Calculated properties

According to PBE, AuCu2In in F-43m has an electronic density of states near the Fermi level (within about 0.2 eV) of 0.274 states/eV per atom and an average electron speed at the Fermi level of 12.64 10⁵ m/s. At the rVV10 level, WMo3O12 in Pm (-2.4% biaxial strain in the (001) plane) shows a calculated minimum vertical band gap of 1.971 eV. At the WC level, GaCdCuO3 in No. 156 (at 8 GPa) shows an electronic density of states near the Fermi level (within about 0.2 eV) of 0.593 states/eV per atom. According to PBE, Ge3Sn in R3m has a volume per atom of 27 A^3/atom. According to LAK, LiKBr3 in No. 167 (remark: doubtful: it includes the strain energy of another functional's geometry) has a formation energy per atom of -1.5 eV atom⁻¹. At the r2SCAN level, CSi7 in Pm (-3% uniaxial strain along [100]) shows an electronic density of states near the Fermi level (within about 0.2 eV) of 0.057 states/eV per atom, an E(ε) − E(0) of 13.48 meV atom⁻¹ and a σ_uniaxial (tensile > 0) of -8.382 GPa. At the PBEsol level, Ge5SiN8 in R-3m shows a static εr of 15. At the PBE level, Ni3Hf4As6P2 in No. 115 shows a cell parameter a of 3.748 Å and a c-axis length of 17.56 Å. At the PBEsol level, TiZrCa2O6 in No. 123 shows a cell parameter a of 5.603 Å, a c-axis length of 3.994 Å, a ρ_calc of 4.175 g cm⁻³, an avg. NN distance rNN of 2.120 Å and a shortest Ti–X distance (X any atom) of 1.922 Å. According to PBEsol, Ru2Ni2SiGe3 in Pm has a formation energy per atom of -0.4 eV atom⁻¹. At the LAK level, rock-salt InN in Fm-3m shows a polycrystalline shear modulus in the Voigt-Reuss-Hill approximation of 101.4 GPa, a Hill-averaged Young's modulus of 253.3 GPa, a stiffness matrix element C11 of 264.7 GPa, a stiffness matrix element C12 of 120.3 GPa and a stiffness matrix element C44 of 127.2 GPa. At the RPBE level, ordered Ga0.5Al0.5Sb in No. 115 (-3% biaxial strain in the (001) plane) shows an E(ε) − E(0) of 14.70 meV atom⁻¹ and an avg. in-plane stress (+ = tension) of -2.545 GPa. According to EAM (force field), L11 PtAg in R-3m has a θD from the mean sound velocity of 247.8 K. According to LDA, 4H-PbI2 has a volume per atom of 39 A^3/atom. In experiments on it, the volume is 41.84 Å³/atom (diffraction). According to revTPSS, InV2Nb in No. 40 has an electronic density of states near the Fermi level (within about 0.2 eV) of 1.255 states/eV per atom. At the optB88-vdW level, Sn2AgAu in No. 156 (on the lattice of AuCuSn2) shows an electronic density of states near the Fermi level (within about 0.4 eV) of 0.318 states/eV per atom.